r2SCAN+rVV10 gives epsilon-Ag3Sn a bulk modulus of 97 GPa.
r2SCAN+rVV10 predicts that Mg4Cd10SnTe16 (Cm) has a bulk modulus of 35 GPa.
DFT-r2SCAN predicts that NaCa3GeSe3 (I-43m) has a bulk modulus of 40 GPa.
DFT-r2SCAN gives Mg2RuO4 (P4122, tetragonal) a bulk modulus of 163 GPa.
r2SCAN+U gives Ag11V4O16 (P1, triclinic) a bulk modulus of 58 GPa.
r2SCAN+rVV10 gives La3AsSe3 (R3c) a bulk modulus of 70 GPa.
r2SCAN+rVV10 gives Sr3Pt2Sb2HI (R3m, rhombohedral) a bulk modulus of 51 GPa.
r2SCAN+rVV10 gives RbBe2I5 (P31m, trigonal) a bulk modulus of 14 GPa.
r2SCAN+rVV10 predicts that ScSiTeSe2 (P-1) has a bulk modulus of 28 GPa.
r2SCAN+rVV10 predicts that Mo3B2S9 (P-62m, hexagonal) has a bulk modulus of 48 GPa.
DFT-r2SCAN predicts that Ac2CuGa3 (P6/mmm, hexagonal) has a bulk modulus of 63 GPa.
r2SCAN+U gives CuVO3 (Pnma) a bulk modulus of 53 GPa.
r2SCAN+rVV10 predicts that KNaInAlF6 (F-43m, cubic) has a bulk modulus of 57 GPa.
DFT-r2SCAN predicts that TiMoAl2Si2 (Pmma) has a bulk modulus of 146 GPa.
DFT-r2SCAN predicts that Cu4Hf3O8 (R-3m, rhombohedral) has a bulk modulus of 130 GPa.
r2SCAN+rVV10 gives YGaO3 (Pnma) a bulk modulus of 178 GPa.
DFT-r2SCAN gives CsNi12N4 (P4/mmm) a bulk modulus of 58 GPa.
DFT-r2SCAN predicts that Ni3Rh (Pm-3m, cubic) has a bulk modulus of 224 GPa.
DFT-r2SCAN predicts that Zn8In3Ga5O20 (R3m, rhombohedral) has a bulk modulus of 175 GPa.
r2SCAN+rVV10 gives La3Zn3As3N2 (Pmmn, orthorhombic) a bulk modulus of 72 GPa.
DFT-r2SCAN gives MnFe6Co (R-3m, rhombohedral) a bulk modulus of 166 GPa.
DFT-PBEsol gives NbSbO5 (P21/c, monoclinic) a bulk modulus of 120 GPa.
r2SCAN+rVV10 predicts that Sr4Th8Sn3Bi4Sb5 (P3m1, trigonal) has a bulk modulus of 58 GPa.
DFT-r2SCAN predicts that ScMn6Ge6 (P6/mmm, hexagonal) has a bulk modulus of 139 GPa.
DFT-r2SCAN predicts that PtZnSn (F-43m, cubic) has a bulk modulus of 122 GPa.
DFT-r2SCAN predicts that ErNiSn (P63mc, hexagonal) has a bulk modulus of 95 GPa.
DFT-r2SCAN gives BaTiN2 (P4/nmm, tetragonal) a bulk modulus of 110 GPa.
r2SCAN+rVV10 predicts that Sc3AsSe3 (I4132, cubic) has a bulk modulus of 63 GPa.
DFT-r2SCAN gives HfSn4O10 (Pmma, orthorhombic) a bulk modulus of 211 GPa.
DFT-r2SCAN predicts that Rb2Ni9In11 (R-3m) has a bulk modulus of 35 GPa.
In experiments on Ba2MgWO6 (Fm-3m), the bulk modulus is 137 GPa (powder, high-pressure equation of state). DFT-r2SCAN predicts that double perovskite Ba2MgWO6 (Fm-3m) has a bulk modulus of 136 GPa.
DFT-r2SCAN gives CsSn15Te15I (P1) a bulk modulus of 22 GPa.